Compound & Space group & Case & experiment & Method & Remark & Result \\
\hline
TiSnSe4 & - & sheet & - & HSEsol & doubtful: this k-mesh is coarse for a metal & electron work function 5.83 eV \\
ordered InGa$_{0.5}$Al$_{0.5}$O$_{3}$ & R3 & -2.25% uniaxial strain along [1-100] & - & PBE & - & calculated smallest direct gap 2.263 eV \\
Ge$_{3}$Ni$_{2}$SiZr$_{2}$ & #6 & +5.4% shear strain between [100] and [010] & - & LDA & - & mean distance to the closest neighbouring atom 2.436 Å; minimum first-shell coordination distance d$_{min}$ of Si 2.288 Å; maximum first-shell Si–neighbour separation r$_{max}$ 2.799 Å \\
AlGaLu$_{2}$O$_{6}$ & #146 & - & - & SevenNet-l3i5 (machine-learned potential) & - & formation energy from the elements -2.97 eV per atom \\
LaBiAl2O6 & R32 & - & - & PBE & - & theoretical density 7.438 g cm⁻³; mean distance to the closest neighbouring atom 2.028 Å; lattice parameter along the a axis 5.413 Å; unit-cell edge length c 13.14 Å; mean Bi-site bond distance (CN = 3) 2.415 Å \\
ordered Ga$_{0.625}$Al$_{0.375}$N & #8 & Cm order with 50% unlike pairs & - & PBEsol & doubtful: it includes the strain energy of another functional's geometry & energy relative to the P3m1 ordering -3.074 meV atom⁻¹ \\
fcc Ni & - & - & bulk modulus = 176 GPa (polycrystal, annealed, commercial purity) & PBEsol & - & compression modulus 226 GPa \\
Fe$_{5}$Y & #191 & - & - & MACE-MPA-0 (machine-learned potential) & - & formation energy from the elements -0.04 eV per atom \\
C$_{3}$Si$_{5}$ & #215 & - & - & HSE06 & - & calculated band-gap energy 0.00 eV \\
AgAlGa & #166 & - & - & RPBE & - & mean density of states in a window of roughly ±0.2 eV centred on E$_{F}$ 0.312 states/eV per atom \\
CdGa$_{2}$Li$_{2}$Sn & #160 & - & - & PBE & - & mean density of states in a window of roughly ±0.2 eV centred on E$_{F}$ 0.370 states/eV per atom; Voigt–Reuss–Hill shear modulus 14.78 GPa; isotropic Young's modulus in the Voigt–Reuss–Hill (VRH) scheme 38.90 GPa; elastic constant C$_{11}$ 53.00 GPa; elastic constant C$_{12}$ 29.38 GPa; elastic constant C$_{13}$ 23.00 GPa \\
In2PAs & P3m1 & -1% uniaxial strain along [0001] & - & GW (G₀W₀@PBE) & - & calculated smallest direct gap 0.656 eV \\
CoPd & Pm-3m & - & CoPd (Fm-3m): saturation moment per atom = 1.16 μB (extrapolated to 0 K and infinite field, magnetic induction) & PBE & - & net magnetic moment μ 1.13 μ_B/atom \\
Al2SnO5 & Cmcm & - & - & AM05 & - & electron band mass 0.39 mₑ \\
Ge2SiN4 & Cc & -0.5% biaxial strain in the (001) plane & - & PBEsol & - & mean atomic volume 10.8 Å³ per atom \\
CGe$_{7}$Si$_{6}$Ta$_{2}$ & #156 & - & - & PET-OMat-S (machine-learned potential) & - & formation energy from the elements 0.43 eV per atom \\
Na4Tl2Cr2O7 & P2/c & - & - & r2SCAN & - & net magnetic moment μ 0.27 μ_B/atom \\
L12 Pt$_{3}$Sn & #221 & - & - & PET-OMAD-S (machine-learned potential) & - & Voigt–Reuss–Hill shear modulus 61.08 GPa; isotropic Young's modulus in the Voigt–Reuss–Hill (VRH) scheme 166.7 GPa; elastic constant C$_{11}$ 269.4 GPa; elastic constant C$_{12}$ 173.2 GPa; elastic constant C$_{44}$ 71.64 GPa; Poisson's ratio (Hill) 0.365 \\
NiP$_{4}$Si$_{3}$ & #121 & +3% uniaxial strain along [110] & - & PET-OMAD-S (machine-learned potential) & - & ΔE vs. the undeformed cell 5.582 meV atom⁻¹; applied uniaxial stress (σ > 0 for tension) 3.527 GPa \\
hexagonal close-packed Cd & - & - & - & revPBE & - & mean density of states in a window of roughly ±0.2 eV centred on E$_{F}$ 0.361 states/eV per atom \\
LaVO2S & P4/mmm & at 8 GPa & - & PBEsol & - & mean atomic volume 13.4 Å³ per atom \\
litharge (OPb) & - & - & volume = 19.64 Å³/atom (diffraction) & r²SCAN+D3(BJ) & - & mean atomic volume 20.0 Å³ per atom \\
CdSSeZn & #156 & +2% biaxial strain in the (0001) plane, other dimensions held & - & PBE & without LO-TO splitting & highest optical phonon frequency at Γ 252 cm^-1 \\
Ta$_{5}$W$_{3}$ & #35 & - & - & PET-OMat-S (machine-learned potential) & - & compression modulus 218 GPa \\